First-principles data

- hexagonal cadmium telluride, under biaxial strain of +2% in the (11-20) plane, other dimensions fixed: PBE0 calculated Eg (direct) 1.928 eV [observed: CdTe (P63mc): band gap 1.47 eV (film, UV-Vis absorption)]
- ScInO3 in Cm: r2SCAN+D3(BJ) (remark: doubtful) hole effective mass (harmonic mean over directions) 2.414 m_e
- LiNbO3 (lithium niobate) in #221: DFT (LDA) calculated Eg (direct) 2.489 eV [observed: LiNbO3 (R3c): smallest direct gap 3.9 eV (single crystal, 298 K, direct transition)]
- Co1 Cu1 Mn2 Sb2 in #160: DFT-PBE heat of formation -0.02 eV per atom
- GaSc2BN4 in Pm: DFT (LDA) calculated Eg (direct) 1.752 eV
- C2 Co5 Si1 in #140: DFT-PBE a 5.548 Å, c 9.559 Å
- Sb4 Sr1 Zn4 Zr1 in #10: MACE-MPA-0 (machine-learned potential) (remark: doubtful: it relaxed to a cell whose proportions differ from the given one's by over 8%) heat of formation -0.28 eV per atom
- Pd (palladium) in #227: MEAM (force field) mean atomic volume 16.1 Å³/atom [observed: Pd (Fm-3m): volume 14.75 Å³/atom (diffraction)]
- Al1 P1 Sb2 Te5 in #164, P-3m1 ordered phase, 33% dissimilar pairs: DFT (LDA) (remark: doubtful: it includes the strain energy of another functional's geometry) heat of formation -0.03 eV per atom
- ZnSiO3 (zinc metasilicate) in #12: DFT-PBE mean atomic volume 9.8 Å³/atom [observed: ZnSiO3 (C2/c): volume 11.05 Å³/atom (diffraction)]
- C14 Laves phase BaMg2: DFT-PBEsol mean atomic volume 32.4 Å³/atom [observed: volume 34.04 Å³/atom (293 K, diffraction)]
- BeCd2PbSe4 in Pmm2: DFT-PBEsol hole effective mass (harmonic mean over directions) 0.417 m_e
- ordered In0.5Ga0.5Se, free-standing 2D crystal, +1.6% in-plane uniaxial strain perpendicular to the shortest lattice vector, other dimensions fixed: DFT (LDA) (remark: doubtful) E_vac − E_VBM 6.03 eV
- ordered InSe0.75S0.25 in #187: PET-OMAD-S+D3(BJ) (machine-learned potential) modulus of rigidity (Hill average) 17.49 GPa, polycrystalline Young's modulus (Hill) 45.20 GPa, highest phonon frequency at q = 0 for the cell used in the calculation 271.1 1/cm, ΔE relative to the P3m1 configuration 0.198 meV/atom, Poisson's ratio νH in the Hill approximation 0.292
- Pd1 Zn3 in #187: DFT (LDA) Debye temperature from elastic constants 339.0 K
- Hf1 Li2 O6 Te1 in #146: MACE-MPA-0+D3(BJ) (machine-learned potential) mean atomic volume 10.8 Å³/atom
- Cd1 F3 Li1 in #221: PET-MAD-S 1.6 (machine-learned potential) (remark: without LO-TO splitting) highest optical phonon frequency at Γ 618 1/cm
- Cd3SeTe2 in P-3m1: DFT-PBEsol mean atomic volume 25.5 Å³/atom
- Hf3 S6 Se2 Sn1, free-standing 2D crystal, biaxial strain ε∥ = +1.5%: DFT-PBE strain energy Es 4.566 meV/atom, average in-plane stress (tensile positive) 1.183 N/m
- Ag2 Hg1 in #191: DFT-r2SCAN DOS within ~0.2 eV of EF 0.308 states/eV per atom
- S1 Te1 W1 in #187, +2% strain applied along the [1-100] axis: PBE+D3(BJ) a 3.353 Å, c 12.91 Å, crystallographic density Dx 9.194 g/cm3, average distance from each atom to its closest neighbor 2.568 Å, minimum first-shell coordination distance d_min of Te 2.696 Å, longest Te–neighbour distance in the first coordination sphere 2.708 Å
- cubic gallium nitride: PBEsol+D3(BJ) hole effective mass (harmonic mean over directions) 0.336 m_e [observed: GaN (hexagonal, P63mc): hole mass 0.6 m_e (298 K)]
- Co4 Fe5 Mn1 in #123: DFT-r2SCAN DOS within ~0.2 eV of EF 0.400 states/eV per atom, spin polarization ratio near the Fermi energy -11.72 %, largest local spin magnetic moment μ_spin 3.027 μ_B
- S1 Se1 W1 in #160: rVV10 calculated VBM–CBM gap 0.89 eV [observed: S1 Se1 W1 (R3m): optical gap 1.77 eV (film, 1 layer, 295 K, micro-photoluminescence peak)]
- wurtzite aluminum antimonide in #186: PW91 modulus of rigidity (Hill average) 28.54 GPa, polycrystalline Young's modulus (Hill) 71.97 GPa, elastic modulus C11 91.94 GPa, elastic modulus C12 33.69 GPa, elastic modulus C13 23.37 GPa [observed: AlSb (F-43m): Young's modulus 83 GPa (polycrystal, 298 K); AlSb (zincblende, F-43m): shear modulus 31.1 GPa (isotropic polycrystal average)]
- Fe2 Mn1 Ni6 Pt3 in #25, +4.5% shear, axes [001] and [100]: DFT-PBEsol DOS within ~0.4 eV of EF 0.861 states/eV per atom, spin polarization ratio near the Fermi energy -29.61 %, largest local spin magnetic moment μ_spin 3.336 μ_B, strain energy Es 10.64 meV/atom, tangential stress 6.273 GPa
- ordered Hg0.5Zn0.5S in #186, +2.4% strain applied along the [11-20] axis: DFT-r2SCAN mean atomic volume 22.8 Å³/atom
- Mn1 N2 Sn1 in #156, -1.5% isotropic strain within the (0001) plane: rev-vdW-DF2 a 3.102 Å, c 6.880 Å, crystallographic density Dx 5.839 g/cm3, average distance from each atom to its closest neighbor 1.917 Å, minimum first-shell coordination distance d_min of N 1.811 Å, longest N–neighbour distance in the first coordination sphere 1.854 Å
- Te (tellurium) in #12: PBE+D3(BJ) DOS within ~0.2 eV of EF 0.514 states/eV per atom, relative energy E_rel (reference: P3121 structure) 23.71 meV/atom
- HfPtGe2 in Pmn21, -1% biaxial strain in the (001) plane: DFT-r2SCAN DOS within ~0.2 eV of EF 0.346 states/eV per atom, strain energy Es 2.241 meV/atom, mean in-plane stress (negative in compression) -2.022 GPa
- Ga1 Mn1 in #221, keeping the MnNi lattice: DFT-PBE (remark: doubtful) DOS within ~0.4 eV of EF 1.631 states/eV per atom
- Hf2 O8 Ti1 W1 in #6, -0.8% isotropic strain within the (001) plane: PET-OMat-S (machine-learned potential) mean atomic volume 12.1 Å³/atom